DFT results

r2SCAN+rVV10 gives C3H10ClNO3 in P212121 a volume of 9.7 Å^3/atom. When C3H10ClNO3 (P212121) is measured, the volume is 10.04 Å³/atom (150 K, diffraction).

r2SCAN+rVV10 gives C36H26Cd2Cl4N8 in P-1 a volume of 11.0 Å^3/atom.

r2SCAN+U gives Ba1 Fe1 H1 O5 P1 in P212121 a volume of 12.3 Å^3/atom.

DFT-r2SCAN gives Ag2 Bi1 Ca8 in C2/m a volume of 33.8 Å^3/atom.

DFT-r2SCAN gives Li1 Pd1 Sr1 in P4/nmm a volume of 23.7 Å^3/atom.

DFT-r2SCAN predicts that Co4 Ga1 Ni15 in P4/mmm has a volume of 10.7 Å^3/atom.

DFT-r2SCAN predicts that Ba2 O5 Te1 in C2/c has a volume of 16.0 Å^3/atom.

DFT-r2SCAN gives sodium zinc antimonide in P4/nmm a volume of 24.2 Å^3/atom. In the lab, it shows a volume of 24.61 Å³/atom (diffraction).

DFT-r2SCAN gives Ce1 S8 Ti4 in R-3m a volume of 21.2 Å^3/atom.

DFT-r2SCAN gives F6 Hg1 Sr1 in R-3m a volume of 14.1 Å^3/atom.

DFT-r2SCAN gives Ca3Ni4Sn4 in I-43m a volume of 20.9 Å^3/atom.

DFT-r2SCAN gives Ge2 Mg1 Pt1 in Cmcm a volume of 17.5 Å^3/atom.

DFT-r2SCAN predicts that K1 O4 Pu1 in C2/c has a volume of 16.0 Å^3/atom.

DFT-r2SCAN predicts that La2YGa2 in P4/mbm has a volume of 28.7 Å^3/atom.

r2SCAN+rVV10 gives Cs2 Pm2 S6 U1 in C2/m a volume of 32.5 Å^3/atom.

DFT-r2SCAN predicts that Au6Zn in R-3m has a volume of 17.1 Å^3/atom.

DFT-r2SCAN predicts that Rh5 Ru1 Ta4 in P-1 has a volume of 15.3 Å^3/atom.

DFT-r2SCAN gives B6 Cr2 V1 in P6/mmm a volume of 7.8 Å^3/atom.

DFT-r2SCAN predicts that Ir6 Sc1 Y5 in Cmmm has a volume of 19.4 Å^3/atom.

DFT-r2SCAN predicts that Y3AgIn5 in P-62m has a volume of 24.7 Å^3/atom.

DFT-r2SCAN gives BaCm(CO3)2F in R-3m a volume of 12.6 Å^3/atom.

r2SCAN+rVV10 gives Se4 Tm2 Yb1 in Pnma a volume of 25.1 Å^3/atom.

DFT-r2SCAN gives Al3 C3 Cr4 V2 in C2/c a volume of 11.5 Å^3/atom.

DFT-r2SCAN predicts that Sc5TeSe4 in Immm has a volume of 21.4 Å^3/atom.

DFT-r2SCAN gives K1 Nb1 O6 W1 in Ima2 a volume of 15.8 Å^3/atom.

r2SCAN+rVV10 predicts that C1 S3 Y8 in R-3m has a volume of 25.2 Å^3/atom.

DFT-r2SCAN predicts that Pt1 Rh1 V6 in Pm-3 has a volume of 13.5 Å^3/atom.

r2SCAN+rVV10 predicts that As1 Bi1 Ca2 Eu2 O1 in I4mm has a volume of 25.6 Å^3/atom.

DFT-r2SCAN predicts that Mn3RhPt4 in Cmmm has a volume of 14.6 Å^3/atom.

r2SCAN+U predicts that Ni2FeTaO6 in R3 has a volume of 10.5 Å^3/atom.

r2SCAN+rVV10 predicts that La5Bi2Sb2 in Cmce has a volume of 33.8 Å^3/atom.

DFT-r2SCAN predicts that Au3 Ca2 Cu1 Ga4 in P-4m2 has a volume of 19.6 Å^3/atom.